Within evGW0 from r²SCAN, Nb3Ba2RbO10 (space group P1) is found to have an evGW0 direct band gap of 4.33 eV. Within evGW0 from PBE, SnCs2I2Cl2 (space group Fmm2) is found to have an evGW0 direct band gap of 2.73 eV. As measured, SnCs2I2Cl2 (I4/mmm) has an optical gap of 2.62 eV. Within evGW0 from PBE, K5Rb3O4 (space group P-43m) is found to have an evGW0 direct band gap of 3.49 eV. K2NaAlF6 (space group Fm-3m) was studied in evGW0 from PBE, where its evGW0 direct band gap equals 12.78 eV.